{"formula": "GeIrF6", "sg": "#148", "xc": "hybrid DFT (HSE06)", "remark": "doubtful: it relaxed to a cell whose proportions differ from the given one's by over 8%", "E_form [eV/atom]": -1.74}
{"formula": "Ca2Pt3Sb", "sg": "R-3m", "xc": "DFT-PBEsol", "lowest zone-center optical phonon frequency (negative if imaginary) [cm^-1]": 69.01, "basal-plane resistivity due to electron-phonon scattering at 300 K [μΩ-cm]": 20.63, "c-axis electron-phonon resistivity at 300 K [μΩ-cm]": 7.285, "λ": 0.272, "300 K electron mean free path [nm]": 11.71}
{"formula": "Ta4FeCo", "sg": "#97", "xc": "PET-OMat-S (machine-learned potential)", "lowest zone-center optical phonon frequency (negative if imaginary) [cm^-1]": 87.72}
{"formula": "B-vanadium(V) oxide", "case": "+4.5% biaxial strain in the (010) plane, other dimensions held", "xc": "DFT (r2SCAN)", "calculated direct band gap [eV]": 1.840, "measured": "unstrained V2O5 (Pmmn): smallest direct gap = 2.3 eV (powder, diffuse reflectance)"}
{"formula": "HgZnSeS", "sg": "#9", "xc": "r2SCAN+D3(BJ)-ATM", "CBM effective mass [m_e]": 0.08}
{"formula": "RbK3Na2P2", "sg": "#156", "xc": "LC-ωPBE", "remark": "without LO-TO splitting", "ω_max(Γ) [cm^-1]": 207}
{"formula": "BiGaSO6", "sg": "#149", "xc": "PET-OMat-S (machine-learned potential)", "Voigt–Reuss–Hill shear modulus [GPa]": 69.79, "modulus of elasticity (Hill average) [GPa]": 181.9, "single-crystal elastic constant C11 [GPa]": 289.3, "single-crystal elastic constant C12 [GPa]": 133.2, "single-crystal elastic constant C13 [GPa]": 90.94, "single-crystal elastic constant C33 [GPa]": 209.4}
{"formula": "Si6GeCSn4", "sg": "#5", "case": "-1.2% biaxial strain in the (001) plane", "xc": "PET-MAD-S 1.6 (machine-learned potential)", "average volume per atom [Å³ per atom]": 22.4}
{"formula": "N (nitrogen)", "sg": "#136", "case": "at 2 GPa", "xc": "CHGNet 0.3.0+D3(BJ) (machine-learned potential)", "average volume per atom [Å³ per atom]": 15.9}
{"formula": "Ti2MoSi6", "sg": "#21", "xc": "DFT (r2SCAN)", "Debye temperature ΘD from the average sound velocity [K]": 752.5}
{"formula": "Cd2PtAg", "sg": "#123", "case": "on the lattice of Mg2PtAg", "xc": "HISS+SOC", "calculated Eg [eV]": 0.00}
{"formula": "zinc-blende gallium arsenide", "case": "+3.6% uniaxial strain along [111], other dimensions held", "xc": "GFN1-xTB (tight binding)", "strain-induced change in total energy [meV atom⁻¹]": 9.661, "uniaxial tensile stress (negative in compression) [GPa]": 3.442}